| Compound | Space group | System | Method | Result | observed |
|---|---|---|---|---|---|
| ordered BaZr0.75Ti0.25O3 | R3m | spin polarization neglected | r2SCANh | theoretical density 6.19 g/cm3 | - |
| ZnMn7N2 | P4/mmm | - | r²SCAN | E_form -0.36 eV per atom | - |
| WIn2Ba3O9 | P-3m1 | - | HSE06 | theoretical bandgap 3.99 eV | - |
| Ti3SiN2 | P63/mmc | - | r²SCAN | magnetization M 0.00 μB/atom | - |
| MoCu2Br6 | R-3 | - | r2SCAN+D4 | highest magnetic moment on any atom 1.82 μB; saturation magnetization 0.10 T; absolute DOS spin polarization at E_F 100 %; energy of the lowest non-ferromagnetic order relative to the ferromagnetic state 12 meV per magnetic atom | - |
| CdLiGe (011) | P21/c | - | r²SCAN | surface energy σ 0.53 J m-2 | - |
| IrHf2N2 | I4/mmm | - | GGA-PBEsol | volume 12.1 Å^3/atom | - |
| SrI2-type CaCl2 (121) | - | - | r²SCAN | surface energy σ 0.28 J m-2 | - |
| CoFe6 (10-11) | R-3m | - | r²SCAN | surface energy σ 2.77 J m-2 | - |
| α-Ta5Si3 | I4/mcm | - | GGA-PBEsol | volume 15.6 Å^3/atom | volume 15.76 Å³/atom (diffraction) |
| NiBi3 | Pnma | (103) surface, no spin | r2SCAN+rVV10 | surface energy σ 0.36 J m-2 | - |
| Y5Ir2Au | I4/mcm | - | r²SCAN | theoretical bandgap 0.00 eV | - |
| V3SeCl7 | P63mc | - | HSE06 | theoretical bandgap 2.24 eV | - |
| Ta5N6 | P63/mcm | - | r²SCAN | E_form -1.31 eV per atom | - |
| Mo2O3 | R-3c | - | HSE06 | volume 10.7 Å^3/atom | - |
| CuIn5Te8 | C2 | - | HSE06 | theoretical smallest direct band-gap energy E_g,dir 0.96 eV; theoretical E_g (with SOC) 0.77 eV | CuIn5Te8 (alloy, I-42m): band gap 0.94 eV (UV-vis absorption) |
| Mo4Nb5 | I4/mmm | - | r²SCAN | E_form -0.11 eV per atom | - |
| SnMo7W24 (210) | Fm-3m | - | GGA-PBEsol | surface energy σ 3.67 J m-2 | - |
| K2EuWO8P | Ibca | - | r²SCAN | elongation of the equilibrium crystal shape 1.13; flatness of the equilibrium crystal habit 2; Wulff area ratio A_{hkl}/A_total for the dominant form 48 %; mean surface energy of the equilibrium morphology 0.385 J m-2; formation energy E_f of 5 nm NPs -2.612 eV per atom; equilibrium morphology sphericity 0.78 | - |
| SiSe | Pnma | - | HSE06 | theoretical bandgap 0.44 eV | - |
| MoB3 (10-12) | R-3m | - | r²SCAN | surface energy σ 3.06 J m-2 | - |
| Ru2LaGe2 | I4/mmm | - | r²SCAN | magnetization M 0.00 μB/atom | - |
| Ti5Sb3 | Pnma | - | r2SCAN+rVV10 | theoretical density 6.65 g/cm3; ΔE vs. competing phases -2 meV atom⁻¹; cohesive energy 4.70 eV per atom; DOS at the Fermi level 0.68 per eV per atom | - |
| BaBi2O4 | C2/m | - | r2SCAN+rVV10 | rigidity modulus 19 GPa; modulus of elasticity in tension 46 GPa | - |
| Y2Zn3 | Cmcm | - | r2SCAN+rVV10 | theoretical density 5.87 g/cm3; ΔE vs. competing phases 28 meV atom⁻¹; cohesive energy 3.14 eV per atom; DOS at the Fermi level 0.66 per eV per atom | - |
| SnHgTl2Se4 | I-42m | - | r2SCAN+rVV10 | theoretical bandgap 0.82 eV | band gap 1.26 eV |
| V3InO9 | C2/c | - | HSE06 | E_form -2.28 eV per atom | - |
| GaCsTe2 (010) | C2/c | - | r²SCAN | r2SCAN E_ads(CH4, molecular) -0.08 eV | - |
| Cr23C6-type Ni23B6 (111) | - | - | RPBE | RPBE adsorption energy of H -0.555 eV; CO adsorption energy using the revised PBE functional of Hammer, Hansen and Nørskov -1.69 eV; DFT-RPBE adsorption energy of atomic hydrogen minus that of CO 1.14 eV | - |
| Al4AuErSi2 | R-3m | - | r²SCAN | volume 19.1 Å^3/atom | - |
| Co3Sn5Si | C2/m | - | r²SCAN | volume 20.2 Å^3/atom | - |
| Ag2ZnSiSe4 | I-4 | - | r²SCAN | bulk modulus B_0 57 GPa | - |